Simulation summary

Sc7In3N2 [Cmmm], temperature: 750 / hybrid DFT (HSE06) (remark: without scattering by electrons; metallic, and in good metals electrons carry most of the heat; the lattice part leaves out scattering by electrons, so may be too high) / maximum directional lattice thermal conductivity κ_lat at T = 750 K (BTE with HSE06 force constants): 3.60 W/mK / Tr(κ_L)/3 of the isotope-pure crystal at 750 K from the phonon Boltzmann equation with HSE06: 2.96 W/mK / phonon thermal conductivity along a at 750 K from the BTE with HSE06 force constants: 3.43 W/mK / HSE06 phonon thermal conductivity in the b direction at 750 K from Boltzmann transport theory: 1.85 W/mK / component of the lattice thermal conductivity tensor along c at 750 K (DFT-HSE06, BTE): 3.60 W/mK
GaSiO3 [P-31m], (2-1-12) face / DFT (r2SCAN) / surface formation energy: 1.30 J/m2
K2NiF4-type CaNdAlO4 [I4mm], (101) face / r2SCAN+U / surface formation energy: 1.58 J/m2
LuCo3Be2 [P6/mmm], (11-22) surface / DFT-PBEsol / vacuum work function: 4.19 eV
Sc3AgO [Imma], temperature: 300 / Boltzmann equation in r2SCAN (remark: without scattering by electrons; metallic, and in good metals electrons carry most of the heat; the lattice part leaves out scattering by electrons, so may be too high) / average lattice thermal conductivity at room temperature from the Boltzmann transport equation with r2SCAN: 6.75 W/mK / r2SCAN BTE phonon thermal conductivity κ_ph in the direction of poorest heat conduction at room temperature: 6.33 W/mK / max/min LTC anisotropy at room temperature (DFT-r2SCAN + BTE): 1.18
β-Ta2H [C222] / DFT (r2SCAN) / signed spin polarisation of the current (majority +, minority −): 0.00 % / minimum directional plasma frequency: 5.77 eV / largest principal value of the plasma frequency tensor: 6.25 eV / electron mean free path–resistivity product λρ_0: 9.1 10⁻¹⁶ Ω m² / product of bulk resistivity and mean free path along the most favourable axis: 7.9 10⁻¹⁶ Ω m² / resistivity scaling figure of merit ρ_0 × λ (worst axis): 9.9 10⁻¹⁶ Ω m²
Mg2TeSe [P-4m2] / DFT (r2SCAN) / average volume per atom: 29.9 Å3/atom
Tl2TiO3 [Pnma] / DFT (r2SCAN) / volumetric mass density: 7.22 g cm⁻³ / energy above the convex hull of competing phases: -49 meV/atom / cohesion energy: 4.97 eV atom⁻¹
InGaAsP [R3m] / DFT (r2SCAN) / theoretical energy gap: 0.32 eV
TmMnGe [Pnma] / r2SCAN, at 300 K with vibrations / V(300 K) from r2SCAN with phonon contributions: 19.37 Å3/atom [experimental value: volume 18.95 Å³/atom (diffraction)]
Sn2OF5 [C2/m] / DFT (r2SCAN) / average volume per atom: 14.3 Å3/atom [experimental value: volume 14.19 Å³/atom (293 K, diffraction)]
Lu2O2(O2) [C2/m] / DFT (r2SCAN) / magnetic moment per atom: 0.00 Bohr magnetons per atom
hexagonal Laves phase MgCo2 / DFT (r2SCAN) / volumetric mass density: 5.97 g cm⁻³ / energy above the convex hull of competing phases: 24 meV/atom / cohesion energy: 3.70 eV atom⁻¹ / electronic density of states at the Fermi level N(E_F): 0.78 per eV per atom
Ni2TaAl [Fm-3m] / DFT (r2SCAN) / ρ_ph(300 K) along the best-conducting direction (r2SCAN): 62.47 μΩ-cm / ratio of the largest to the smallest principal resistivity calculated with r2SCAN: 1.00 / r2SCAN electron-phonon resistivity at 77 K in the Ziman approximation: 13.31 μΩ-cm / r2SCAN phonon-limited TCR at room temperature: 0.344 % per K / electron transport lifetime τ_tr at room temperature (Drude model, r2SCAN): 4.5 fs / plasma energy ħω_p (r2SCAN): 4.20 eV
kagome-staircase nickel orthovanadate / hybrid DFT (HSE06) / κ-weighted median phonon MFP (HSE06, BTE, 300 K): 64.9 nm / four-phonon scattering fraction for heat-carrying phonons at room temperature (BTE, HSE06): 3.3 %
Pr2PdAs2 [P6_3/mmc] / DFT (r2SCAN) / volumetric mass density: 7.30 g cm⁻³ / energy above the convex hull of competing phases: -1 meV/atom / electronic density of states at the Fermi level N(E_F): 0.24 per eV per atom
SrCaFeTaO6 [P2_1], (010) face / DFT (r2SCAN) / surface formation energy: 1.31 J/m2
BiSbTeSe2 [R3m] / r2SCAN+rVV10 (remark: without LO-TO splitting) / highest-frequency Γ mode without LO–TO splitting: 183 cm^-1 [experimental value: highest zone-centre phonon 186.6 cm⁻¹ (5 K, polarised Raman scattering)]
NaLa5Te8 [I-4] / DFT-PBEsol / shear modulus G: 28 GPa / Young's modulus (Y): 71 GPa
YMoN2 [Pnma] / r2SCAN with the coupling to phonons / r2SCAN Sommerfeld coefficient: 0.73 mJ/(mol K²)
La4S3 [Cmmm] / DFT (r2SCAN) / magnetic moment per atom: 0.00 Bohr magnetons per atom
AuPS4 [P-1], (1-23) face / r2SCAN+rVV10 / surface formation energy: 0.13 J/m2
Hf8C3N2 [R-3m] / DFT (r2SCAN) / enthalpy of formation: -1.17 eV atom⁻¹
K2MnF6 (potassium hexafluoromanganate) [Fm-3m] / DFT (r2SCAN) / magnetic moment per atom: 0.00 Bohr magnetons per atom